monoclinic K$_{2}$TaNbO$_{6}$ (Cm), uniaxially strained by +1% along [001] by r2SCAN+D3(BJ)-ATM -> computed bandgap 2.5 eV; vs measured: unstrained KTa0.5Nb0.5O3 (alloy): band gap 3.6 eV
monoclinic La$_{2}$CuP$_{2}$O (C2/m), biaxially strained by -1.5% in the (001) plane, cell otherwise fixed by r2SCAN -> DOS near E$_{F}$ (about ±0.4 eV) 0.102 states/eV per atom, ΔE vs. the undeformed cell 7.712 meV/atom, average in-plane stress (tensile positive) -4.068 GPa
NbCr3Al2C2 (P3m1), -3% biaxial strain in the (0001) plane by PET-MAD-S 1.6 (machine-learned potential) -> ΔE vs. the undeformed cell 21.81 meV/atom, average in-plane stress (tensile positive) -10.80 GPa
trigonal CrV$_{2}$MoN$_{4}$ (P$\bar{3}$m1) by PBEsol+DMFT -> highest long-lived on-site d-electron moment in the paramagnetic (PM) phase 0.579 μB, instantaneous d-shell moment (maximum over sites) 1.953 μB, ratio of the quasiparticle effective mass to the band mass 1.441
hexagonal Mo$_{4}$AlGeC$_{2}$ (P$\bar{6}$m2), (10$\bar{1}$0) biaxial strain, ε = +1.2% by HSEsol -> V/N 13 Å^3/atom
orthorhombic TiMoGe (Pnma), pressurized to 5 GPa by PET-OMAD-S (machine-learned potential) -> V/N 15 Å^3/atom
CaAgTe2 (P4/mmm) by WC -> DOS near E$_{F}$ (about ±0.2 eV) 0.484 states/eV per atom, average v$_{F}$ 5.260 10⁵ m/s, c$_{11}$ 83.61 GPa, c$_{12}$ 63.41 GPa, c$_{13}$ 18.38 GPa, c$_{33}$ 120.8 GPa
cinnabar CdTe (P3121), +1.2% shear strain between [11-20] and [0001] by HSE12s -> absorption edge at α = 10 μm⁻¹ 2.909 eV, reflectance at 589 nm 31.64 %, RI at 589 nm 3.551, extinction coefficient κ (λ = 589 nm) 0.254, RI at 193 nm 1.502, extinction coefficient κ (λ = 193 nm) 2.407; vs measured: unstrained CdTe (F-43m): refractive index 2.67 (at 2000 nm)
tetragonal BeCd$_{4}$S$_{5}$ (I$\bar{4}$) by HSE06 -> computed minimum direct band gap 2.613 eV, m$_{h}$* (harmonic average over directions) 0.420 m_0
HfZr4In (P4/mmm) by PBEsol -> bulk modulus K 100 GPa
hexagonal KVSe$_{2}$ (P6$_{3}$/mmc) by LDA -> effective mass of electrons 0.99 m_0
rhombohedral Sr$_{2}$AsF (R$\bar{3}$m) by r2SCAN (remark: doubtful) -> m$_{h}$* (harmonic average over directions) 0.711 m_0
wurtzite-derived Mg$_{2}$PN$_{3}$, (100) biaxial strain, ε = -2.4% by HSE06 (remark: doubtful) -> effective mass of electrons 0.42 m_0
triclinic C$_{10}$H$_{2}$CuF$_{12}$O$_{4}$ (P$\bar{1}$), pressurized to 2 GPa by rVV10 -> V/N 10 Å^3/atom; vs measured: C10H2CuF12O4 (P-1) at ambient pressure: volume 12.02 Å³/atom (100 K, diffraction)
Zr2InN (P63/mmc) by SCAN (remark: doubtful: it includes the strain energy of another functional's geometry) -> E$_{f}$ -1.3 eV atom⁻¹
hexagonal LiBa$_{2}$CuSb$_{2}$ (P$\bar{6}$m2) by PET-OMat-S (machine-learned potential) -> V/N 31 Å^3/atom
Hg3Zn2S5 (R3m) by r2SCAN -> effective mass of electrons 0.07 m_0
monoclinic Cu$_{4}$Zn$_{2}$SiGeS$_{8}$ (C2), uniaxially strained by +3% along [010] by PBEsol -> m$_{h}$* (harmonic average over directions) 0.409 m_0, ΔE vs. the undeformed cell 3.105 meV/atom, uniaxial stress (tension positive) 1.960 GPa
rhombohedral Y$_{2}$SeH$_{4}$ (R$\bar{3}$m) by HSE06 -> computed bandgap 1.9 eV
tetragonal CoIn$_{3}$ (P4$_{2}$/mnm) by PBEsol -> V/N 20 Å^3/atom; vs measured: volume 20.70 Å³/atom (diffraction)
GaBN2 (P-6m2), at 2 GPa by TASK -> effective mass of electrons 0.65 m_0
cubic Sc$_{2}$RuCu (Fm$\bar{3}$m) by WC -> DOS near E$_{F}$ (about ±0.2 eV) 0.558 states/eV per atom, average v$_{F}$ 5.373 10⁵ m/s
cubic Ti$_{3}$Sn (Pm$\bar{3}$m), (001) biaxial strain, ε = -0.8% by LDA (remark: doubtful) -> average v$_{F}$ 1.996 10⁵ m/s
tetragonal Y$_{2}$Co$_{5}$P$_{2}$ (P4/mmm) by r2SCAN+rVV10 -> E$_{f}$ -0.5 eV atom⁻¹
BiSeI (P21/m), +0.5% biaxial strain in the (100) plane by HSE06+D3(BJ) -> computed bandgap 1.9 eV; vs measured: unstrained BiSeI (Pnma): optical gap 1.28 eV (optical absorption)
orthorhombic Nb$_{2}$MoO$_{8}$ (Cmm2) by PBEsol+U -> m$_{h}$* (harmonic average over directions) 2.258 m_0
Cu2ZnTiS2Se2 (Ama2) by PET-OMat-S (machine-learned potential) -> bulk modulus K 63 GPa
tetragonal Ba$_{2}$Ag$_{4}$CuGe$_{3}$ (P$\bar{4}$m2) by PET-MAD-S 1.6 (machine-learned potential) -> E$_{f}$ -0.2 eV atom⁻¹
orthorhombic TiNbW₂Al₁₂ (Pmmm, no. 47), +1.5% axial strain in the [100] direction by HSE06 -> computed bandgap 0.0 eV
4H-ZnS (P63mc), -3% uniaxial strain along [1-100] by PBEsol -> V/N 19 Å^3/atom; vs measured: unstrained ZnS (4-layer polytype, P63mc): volume 19.81 Å³/atom (diffraction)
orthorhombic SnPb$_{2}$O$_{4}$ (Pmc2$_{1}$) by MVS -> computed bandgap 0.9 eV
Au2Ag2Sn3 (Amm2) by HSE06 -> computed bandgap 0.0 eV